Q: What does DFT-LDA give for GeSi3C4 (P3m1)?
A: The volume is 10.4 Å³/atom.

Q: What does WC give for TaTiSr2O6 (P4/mmm, no. 123)?
A: The volume is 12.4 Å³/atom.

Task: estimate the DFT-LDA result for Pb2CGe (P3m1, no. 156) (under 8 GPa).
Answer: volume 20.5 Å³/atom

Task: estimate the DFT-LDA result for Al3As2Sb (I-4m2, no. 119).
Answer: volume 24.2 Å³/atom

In the lab, unstrained NiAs2 (Pnnm) shows a volume of 16.29 Å³/atom (diffraction).
Q: What does rev-vdW-DF2 give for rammelsbergite (NiAs2) (Pnnm) (+0.8% biaxial strain in the (001) plane)?
A: The volume is 16.9 Å³/atom.

Task: estimate the RPBE result for MoW2O9 (P4/mmm, no. 123).
Answer: volume 14.2 Å³/atom

Q: What does MACE-MPA-0 (machine-learned potential) give for NiFe3B2 (Fmm2, no. 42) (uniaxial [001] strain of -3%)?
A: The volume is 8.8 Å³/atom.

Q: What does GFN1-xTB (tight binding) give for Ga3InP4 (R3m, no. 160)?
A: The volume is 23.2 Å³/atom.